compound & symmetry & case & functional & remark & result & expt. \\
\hline
CaMn2Bi2 & P-3m1 & - & HSE06 & - & calculated largest spacing between adjacent energy levels near the Fermi level 0.929 eV; calculated energy of the lowest unoccupied state relative to the highest occupied state 0.929 eV; highest spin magnetic moment among all atomic sites 4.590 Bohr magnetons & ordered moment 3.85 μB (trigonal CaAl2Si2-type, for Mn, neutron diffraction) \\
Cu$_3$Fe$_4$DyO$_{12}$ & Im$\bar{3}$ & Re incorporated on the Fe sublattice, 1 in 8 & PBEsol & doubtful & total magnetization of the cell 21.4 Bohr magnetons & - \\
CaMgSb2 & - & (100) film, about 9 Å thick ({100} on the underlying tetragonal axes), with Li for the outermost Mg & HISS & - & calculated band gap 0.00 eV & - \\
IrK$_2$O$_4$ & C2/m & (001) slab, 11.6 Å film & BEEF-vdW & - & total magnetic moment per atom 0.14 μB/atom & - \\
Ni$_2$Co$_4$WMo & Cmmm & - & r2SCAN & - & bulk modulus B$_0$ 284 GPa & - \\
AlWO$_4$ & C2/m & (110) slab, 14.5 Å film & r2SCAN & - & VBM depth below vacuum 5.59 eV & - \\
Sn$_3$Ga$_8$Ca$_4$Ge & I4/mmm & - & PBEsol & - & formation energy -0.36 eV per atom & - \\
SnCs$_2$Br$_2$Cl$_2$I$_2$ & Fmmm & - & PET-OMAD-S (machine-learned potential) & - & volume per atom 36.6 Å3/atom & - \\
Cs$_5$F$_4$Cl & C2/m & neutral F vacancy (site 1 of 2), 30-atom cell, from the pure elements & r2SCAN & doubtful: it includes the strain energy of another functional's geometry & formation enthalpy 6.25 eV & - \\
NiRh$_4$Si$_2$ & R$\bar{3}$m & - & MN12-L & - & average DOS within approximately ±0.4 eV of the Fermi level 0.634 states/eV per atom & - \\
AlBa$_2$SiP & P2$_1$/m & (010) slab, 13.0 Å film & r2SCAN & - & E$_{surf}$ 0.76 J/m^2 & - \\
LaPdGaN & P4/nmm & neutral Ga-on-Pd antisite, 32-atom cell, from the pure elements & PBEsol & - & formation enthalpy 0.56 eV & - \\
Sn$_2$S$_3$ & - & neutral Sn vacancy (6-fold site) in a sheet, 30-atom cell, S-rich & r2SCAN & - & formation enthalpy 1.23 eV & - \\
Ti2Ga5 & P4/mbm & neutral Ti-on-Ga antisite (site 1 of 2), 42-atom cell & r2SCAN & - & average DOS within approximately ±0.4 eV of the Fermi level 0.550 states/eV per atom & - \\
CdPb$_2$SeTe$_2$ & Imm2 & (010) slab, 12.4 Å film & LDA & - & CBM depth below vacuum 4.53 eV & - \\
TiP4 & Cmmm & - & r2SCAN & - & bulk modulus B$_0$ 105 GPa & - \\
Rh2Ir3Pt3 & C222 & - & SCAN+rVV10 & - & calculated band gap 0.00 eV & - \\
Ru2CoNiAl4 & I4/mmm & (100) surface, 6.2 Å film & r2SCAN & - & average DOS within approximately ±0.2 eV of the Fermi level 0.644 states/eV per atom & - \\
RuSeTe & P2$_1$/c & (010) slab, 12.3 Å film & HSE06 & - & E$_{surf}$ 1.11 J/m^2 & - \\
GaIn$_5$Sb$_6$ & P2 & neutral In vacancy (site 3 of 3), 24-atom cell, from the pure elements & r2SCAN & - & formation enthalpy 2.74 eV & - \\
AlCu$_6$Mg & P$\bar{6}$m2 & neutral interstitial C, 24-atom cell, from the pure elements & MACE-MPA-0 (machine-learned potential) & - & formation enthalpy 2.36 eV & - \\
MoZrHfO$_6$ & Cm & - & MS0 & - & total magnetic moment per atom 0.22 μB/atom & - \\
Sn$_3$CuNi$_3$ & Cm & - & PBEsol & - & lowest optical phonon frequency at Γ (imaginary shown as negative) 68.67 cm^-1 & - \\
AuLaS$_2$ & Pbcm & Cl incorporated on the S sublattice (5-fold site), 1 in 16 & MACE-MPA-0 (machine-learned potential) & - & energy of substitution -0.60 eV & - \\